CaF₆Zn₂ (space group C2/m, No. 12) was studied in r2SCAN, where its computed lowest direct bandgap equals 5.63 eV.

ordered Cs₀.₅Rb₀.₅GaH₄ (space group R3̄m, No. 166) was studied in HSE06, where its computed lowest direct bandgap equals 5.96 eV and its computed band gap in the presence of spin-orbit coupling equals 5.65 eV.

BaCo₃O₆ (space group C2/m, No. 12) was studied in HSE06, where its computed lowest direct bandgap equals 2.76 eV.

CrSb₂Se₆Tl₃ (space group C2/m, No. 12) was studied in r2SCAN+rVV10, where its computed lowest direct bandgap equals 0.50 eV and its computed band gap in the presence of spin-orbit coupling equals 0.12 eV.

ZrVF6 (space group Fm-3m) was studied in HSE06, where its computed lowest direct bandgap equals 3.43 eV.

Np₄PaS₁₀ (space group I4/m, No. 87) was studied in HSE06, where its computed lowest direct bandgap equals 0.89 eV.

Within HSE06, CrO₈V₃Zn₂ (space group R3̄, No. 148) is found to have a computed lowest direct bandgap of 2.93 eV.

Ni2(O3)(SO4) (space group Pmn21) was studied in HSE06, where its computed lowest direct bandgap equals 4.22 eV.

Na₂O₄Tc (space group Fd3̄m, No. 227) was studied in HSE06, where its computed lowest direct bandgap equals 1.47 eV.

CdK₄O₃ (space group Cc, No. 9) was studied in HSE06, where its computed lowest direct bandgap equals 2.41 eV and its computed band gap in the presence of spin-orbit coupling equals 2.41 eV.

Br₆LiMoTl (space group P3̄, No. 147) was studied in HSE06, where its computed lowest direct bandgap equals 0.94 eV.

HfHgI₆Rb₂ (space group R3̄, No. 148) was studied in r2SCAN+rVV10, where its computed lowest direct bandgap equals 1.96 eV and its computed band gap in the presence of spin-orbit coupling equals 1.68 eV.

Within HSE06, Cs5PdAuO2 (space group P4/mmm) is found to have a computed lowest direct bandgap of 0.66 eV, a computed band gap in the presence of spin-orbit coupling of 0.60 eV and a computed SOC-corrected minimum direct gap of 0.60 eV.

Within HSE06, ordered ZnGe₀.₅Si₀.₅P₂ (space group I4̄, No. 82) is found to have a computed lowest direct bandgap of 2.07 eV and a computed band gap in the presence of spin-orbit coupling of 1.89 eV.

Within HSE06, CdCs₂O₂ (space group C2/m, No. 12) is found to have a computed lowest direct bandgap of 2.84 eV and a computed band gap in the presence of spin-orbit coupling of 2.73 eV.

CoFeLi₃O₅ (space group C2/m, No. 12) was studied in HSE06, where its computed lowest direct bandgap equals 1.75 eV.

ordered In₀.₂₅Ga₀.₇₅Sb (space group P4̄3m, No. 215) was studied in HSE06, where its computed lowest direct bandgap equals 0.53 eV, its computed band gap in the presence of spin-orbit coupling equals 0.28 eV and its computed SOC-corrected minimum direct gap equals 0.28 eV. In experiments on In0.25Ga0.75Sb (alloy, F-43m), the band gap is 0.5 eV (polycrystal, 300 K, electrical and optical).

Fe₂O₂₄P₆TeTi₃ (space group P1, No. 1) was studied in r2SCAN+U, where its computed lowest direct bandgap equals 0.77 eV and its computed band gap in the presence of spin-orbit coupling equals 0.76 eV.

Within r2SCAN+rVV10, RbAgYCl5 (space group C2/c) is found to have a computed lowest direct bandgap of 3.83 eV.

Na₂O₃Ti (space group C2/c, No. 15) was studied in HSE06, where its computed lowest direct bandgap equals 5.51 eV and its computed band gap in the presence of spin-orbit coupling equals 5.40 eV.

Within HSE06, SSe₂Zr (space group P2₁/m, No. 11) is found to have a computed lowest direct bandgap of 1.34 eV and a computed band gap in the presence of spin-orbit coupling of 1.21 eV.

YSbAt6 (space group C2) was studied in r2SCAN+rVV10, where its computed lowest direct bandgap equals 2.26 eV, its computed band gap in the presence of spin-orbit coupling equals 1.59 eV and its computed SOC-corrected minimum direct gap equals 1.75 eV.

NiO₆Pt₂Rb₂ (space group C2/m, No. 12) was studied in HSE06, where its computed lowest direct bandgap equals 3.54 eV and its computed band gap in the presence of spin-orbit coupling equals 3.51 eV.

Y(SeO3)F (space group P21/m) was studied in HSE06, where its computed lowest direct bandgap equals 5.60 eV and its computed band gap in the presence of spin-orbit coupling equals 5.49 eV.

Within HSE06, Tc3Se4Cl (space group P-1) is found to have a computed lowest direct bandgap of 1.12 eV and a computed band gap in the presence of spin-orbit coupling of 1.06 eV.

Within HSE06, CsF₆PbSc (space group P312, No. 149) is found to have a computed lowest direct bandgap of 6.43 eV, a computed band gap in the presence of spin-orbit coupling of 5.79 eV and a computed SOC-corrected minimum direct gap of 5.90 eV.

geikielite (magnesium titanate) (space group R3̄, No. 148) was studied in GW (G₀W₀@r2SCAN), where its computed lowest direct bandgap equals 5.93 eV, its renormalisation factor Z at the valence-band maximum equals 0.75 and its spectral weight of the quasiparticle peak at the CBM equals 0.75. In experiments on it, the band gap is 3.7 eV (298 K).

C₇H₄AgNO₅ (space group P2₁/c, No. 14) was studied in HSE06, where its computed lowest direct bandgap equals 3.22 eV and its computed band gap in the presence of spin-orbit coupling equals 2.87 eV.

K3Ag3Bi2 (space group R-3m) was studied in HSE06, where its computed lowest direct bandgap equals 1.49 eV, its computed band gap in the presence of spin-orbit coupling equals 1.11 eV and its computed SOC-corrected minimum direct gap equals 1.11 eV.

C₄H₆Mn₂O₆ (space group P2₁/c, No. 14) was studied in r2SCAN+U+rVV10, where its computed lowest direct bandgap equals 3.62 eV.

Within HSE06, Pb3Sb8S15 (space group C2/c) is found to have a computed lowest direct bandgap of 2.26 eV, a computed band gap in the presence of spin-orbit coupling of 2.12 eV and a computed SOC-corrected minimum direct gap of 2.12 eV. In the lab, it shows a band gap of 1.63 eV (powder, diffuse reflectance absorption edge).

Rb2Se (space group Pnma) was studied in r2SCAN+rVV10, where its computed lowest direct bandgap equals 2.31 eV.